Simulation summary

## tetragonal CoAu3 [P4/mmm]
DFT-LDA results
remark: not the ground state
density of states within about 0.2 eV of the Fermi level: 1.104 states/eV per atom
mean Fermi velocity: 2.912 10⁵ m/s
spin polarisation near the Fermi level: -70.31 %
largest spin moment on one atom: 1.578 μB

## fcc Ir, uniaxially strained by -0.8% along [110]
vdW-DF-cx results
density of states within about 0.2 eV of the Fermi level: 0.920 states/eV per atom
mean Fermi velocity: 7.835 10⁵ m/s
Drude plasma energy (mean over directions): 10.66 eV
resistivity times mean free path, ρλ (mean over directions): 3.679 10⁻¹⁶ Ω m²
energy relative to the unstrained cell: 1.821 meV/atom
uniaxial stress, positive in tension: -5.109 GPa
expt.: Ir (Fm-3m): product of resistivity and mean free path = 3.8 10⁻¹⁶ Ω m² (film, 295 K, by Fuchs' model, Fuchs-Sondheimer fit of resistivity against thickness)

## cubic LaCu3B [Pm-3m], at the lattice parameters of LaRh3B
MGGAC results
density of states within about 0.2 eV of the Fermi level: 0.565 states/eV per atom

## tetragonal TaVPd2Si4 [P4/mmm]
DFT (PBEsol) results
density of states within about 0.2 eV of the Fermi level: 0.535 states/eV per atom
shear modulus (Hill average): 31.21 GPa
Young's modulus (Hill average): 88.78 GPa
elastic constant C11: 202.0 GPa
elastic constant C12: 189.8 GPa
elastic constant C13: 173.8 GPa